Calculated properties

CuFe2TiS4 (space group P-42c) by r²SCAN -> net moment 0.00 μB/atom
RbReN2 (space group Cmce) by r²SCAN -> net moment 0.00 μB/atom
MnFe2Au (space group P4/nmm) by r²SCAN -> net moment 0.00 μB/atom
XeF9B (space group P4/n, #85) by r²SCAN+D4 -> net moment 0.00 μB/atom
RbLiHfTe3 (space group P21/m) by r²SCAN+rVV10 -> net moment 0.00 μB/atom
manganese monoboride (space group Cmcm, #63) by r²SCAN -> net moment 1.04 μB/atom; vs experiment: saturation moment per atom 0.77 μB (10 K, vibrating-sample magnetometry)
IrHf2AgTe4 (space group Fd-3m, #227) by r²SCAN -> net moment 0.00 μB/atom
Au2KRbTe2 (space group Amm2, #38) by r²SCAN+rVV10 -> net moment 0.00 μB/atom
ZnRb2SiS4 (space group I-42m, #121) by r²SCAN+rVV10 -> net moment 0.00 μB/atom
MgBiO2Cl (space group P4mm, #99) by r²SCAN+rVV10 -> net moment 0.00 μB/atom
BaGeOS2 (space group P2_12_12_1, #19) by GGA-PBE -> net moment 0.00 μB/atom
PtNd2BaO5 (space group P4/mbm, #127) by HSE (remark: 4f moments left out) -> net moment 0.00 μB/atom